Computed values

1. Zr₂V (space group P6/mmm): SOGGA net magnetization 0.4 μ_B/atom
2. Al₃Cu₃NbTa (space group P4mm), +3% biaxial strain parallel to (001): mBEEF average DOS within approximately ±0.2 eV of the Fermi level 0.549 states/eV per atom
3. Hg₄CdSSeTe₃ (space group Cm): PET-MAD-S 1.6+D3(BJ) (machine-learned potential) lowest zone-centre optic mode frequency (negative when imaginary) 11.77 cm^-1
4. CaO₃ (space group Aea2): SevenNet-0 (machine-learned potential) (remark: without LO-TO splitting) highest-frequency Γ mode without LO–TO splitting 806 cm^-1
5. CdAg₂GeSe₄ (space group I4̄): DFT (r2SCAN) (remark: without LO-TO splitting) highest-frequency Γ mode without LO–TO splitting 257 cm^-1
6. kesterite-type ZnCu₂GeTe₄, -1% biaxial strain parallel to (001): DFT (PBEsol) lowest zone-centre optic mode frequency (negative when imaginary) 52.61 cm^-1
7. Ti7Cr (space group Cmmm): DFT (PBEsol) lowest zone-centre optic mode frequency (negative when imaginary) 50.97 cm^-1
8. TaLaBa₂O₆ (space group R3̄), -1% biaxial strain parallel to (0001): PET-OMat-S (machine-learned potential) volume per atom 16 Å^3/atom
9. FrBrCl (space group C2/m): hybrid DFT (HSE06) theoretical direct band gap 3.362 eV
10. antimony triselenide (space group P1̄): rVV10 volume per atom 32 Å^3/atom; vs experiment: Sb2Se3 (Pnma): volume 27.09 Å³/atom (diffraction)
11. Au6In (space group P4/mmm): SevenNet-l3i5 (machine-learned potential) C44 8.11 GPa, VRH Poisson's ratio 0.451, vL (polycrystal) 2.799 km/s, polycrystalline shear wave velocity 0.834 km/s, θD from the mean sound velocity 103.9 K
12. Zn₂Mg₅O₇ (space group I4/mmm), 10 GPa: HSE06+BSE exciton binding energy (lowest direct state) 0.549 eV, lowest bright exciton energy 5.405 eV, refractive index at 589 nm including excitonic effects 1.828
13. MgCdSSe (space group R3m): PET-OMat-S+D3(BJ) (machine-learned potential) volume per atom 25 Å^3/atom
14. NaKRbSb (space group P6₃mc): BLYP volume per atom 43 Å^3/atom
15. Sn₃Ge₃Pb₂ (space group R3m): PET-MAD-S 1.6 (machine-learned potential) volume per atom 32 Å^3/atom
16. BaAgSi (space group P63/mmc), on the lattice of BaCuSi: BLYP theoretical energy gap 0.0 eV
17. NiTaSi (space group C2/m): r2SCAN+rVV10 enthalpy of formation -0.6 eV atom⁻¹
18. Ta₅WC₆ (space group C222): r2SCAN+SOC average DOS within approximately ±0.4 eV of the Fermi level 0.366 states/eV per atom
19. V₂TaSiC₄ (space group P3m1), -1% biaxial strain parallel to (101̄0): hybrid DFT (HSE06) average DOS within approximately ±0.2 eV of the Fermi level 0.411 states/eV per atom, ΔE vs. the undeformed cell 2.844 meV per atom, ⟨σ∥⟩ (tension positive) -4.003 GPa
20. famatinite Cu₃SbS₄ (space group I4̄2m), under uniaxial strain of -2% in the [100] direction: SevenNet-l3i5 (machine-learned potential) volume per atom 20 Å^3/atom; vs experiment: unstrained Cu3SbS4 (I-42m): volume 19.49 Å³/atom (diffraction)
21. ZnAuPd₂ (space group Cmmm): hybrid DFT (HSE06) average DOS within approximately ±0.4 eV of the Fermi level 0.195 states/eV per atom
22. Ni₄CdSc (space group F4̄3m), under uniaxial strain of -2% in the [001] direction: MACE-MPA-0 (machine-learned potential) ΔE vs. the undeformed cell 2.543 meV per atom, uniaxial stress (tension positive) -2.971 GPa
23. YIn₂Sc₂N₅ (space group C2/m): r2SCAN+D3(BJ) (remark: doubtful: it includes the strain energy of another functional's geometry) enthalpy of formation -1.3 eV atom⁻¹
24. MnFe7 (space group Fm-3m): DFT (LDA) (remark: doubtful) enthalpy of formation -0.1 eV atom⁻¹
25. Cu₄Hg₄As₃P (space group I4mm): DFT (r2SCAN) lowest zone-centre optic mode frequency (negative when imaginary) -37.67 cm^-1
26. boron nitride (space group Fmm2), shear strain of +1.8% between the [001] and [010] directions: HSE06+BSE exciton binding energy (lowest direct state) 0.748 eV, lowest bright exciton energy 5.068 eV, refractive index at 589 nm including excitonic effects 2.193; vs experiment: unstrained BN (4-coordinated): refractive index 2.117 (at 589 nm); unstrained BN (hexagonal, P63/mmc): exciton binding energy 130 meV
27. Ba₄O₃ (space group P4̄3m): hybrid DFT (HSE06) theoretical energy gap 0.4 eV
28. BaSr3Mg2As4 (space group Cm), -0.75% uniaxial strain along [001]: DFT (r2SCAN) ΔE vs. the undeformed cell 0.246 meV per atom, uniaxial stress (tension positive) -0.350 GPa
29. In₄AsBi₃ (space group R3m): r2SCAN+SOC (remark: doubtful: it includes the strain energy of another functional's geometry) enthalpy of formation -0.1 eV atom⁻¹
30. Sr7MgSi4 (space group P-43m): DFT (r2SCAN) ρ_calc 2.964 g/cm³, average nearest-neighbour interatomic distance 3.220 Å, a-axis length 7.490 Å, Mg–neighbour distance averaged over the 4 closest atoms 3.173 Å, Sr–neighbour distance averaged over the 4 closest atoms 3.254 Å
31. PbZn4Te2Se3 (space group Cm): DFT (r2SCAN) a-axis length 21.47 Å, unit-cell parameter b 4.224 Å, cell parameter along the c axis 6.162 Å, ρ_calc 5.818 g/cm³, average nearest-neighbour interatomic distance 2.535 Å, β (conventional cell) 101.1 deg
32. InPt₂Mg (space group Fm3̄m): hybrid DFT (HSE06) average DOS within approximately ±0.2 eV of the Fermi level 0.316 states/eV per atom, Fermi-surface average of vF 11.18 10⁵ m/s